Computed values

* Bi2O2ICl [P4mm]: DD-r2SCANH with spin-orbit coupling calculated energy band gap 2.29 eV; vs experiment: Bi2O2ICl (alloy, P4/nmm): band gap = 1.86 eV (optical absorption edge)
* Zn2BeSe2Br2 [P-421m]: HSE06 calculated energy band gap 3.81 eV
* Na4Ba3SrTi4Ta4O24 [Cm, No. 8]: DD-r2SCANH with spin-orbit coupling calculated energy band gap 4.15 eV
* Ba5In4Sb6 [Pmmn, No. 59]: HSE06 calculated energy band gap 0.74 eV
* CsSbS2 [C2/c, No. 15]: DD-r2SCANH with spin-orbit coupling calculated energy band gap 3.13 eV
* BeH2 [P42/mnm]: DD-RSH-CAM calculated energy band gap 4.95 eV
* perovskite SrHfS3 [Pnma]: HSE06 calculated energy band gap 2.31 eV
* Li2Ag3ReO6 [C2/m, No. 12]: HSE06 calculated energy band gap 1.49 eV
* hexagonal germanium oxide: B3LYP calculated energy band gap 5.51 eV; vs experiment: band gap = 6.6 eV (hexagonal, quartz type)
* KIrO2 [P6_3/mmc, No. 194]: HSE06 calculated energy band gap 3.37 eV
* β-selenium(IV) oxide [Pmc2_1, No. 26]: DD-RSH-CAM with spin-orbit coupling calculated energy band gap 6.62 eV
* CuSiP [R3m, No. 160]: HSE06 calculated energy band gap 1.42 eV